Compound; Space group; Case; Theory; Calculated bandgap [eV]; experiment
B1 SrO; -; -; HSE06@PBE; 5.01; band gap 5.7 eV
SnHgSeTe; -; isolated sheet; GGA-PBE; 0.96; -
CrPC; #166; -; revTPSS; 0.00; -
LaYO3; P3m1; -2.4% biaxial strain in the (11-20) plane; GGA-PBE; 4.00; -
GeSiC₂; #115; -; GFN1-xTB (tight binding); 2.22; -
MoC; P3m1; +1.5% biaxial strain in the (0001) plane; r²SCAN; 0.00; unstrained MoC (phase not stated): band gap 0 eV (a metal, no gap)
HfMoTe₄; #187; -; GGA-PBE; 0.00; -
SnSi₃C₄; #156; (0001) plane strained biaxially by +3%, remaining dimensions unchanged; GGA-PBEsol; 1.17; -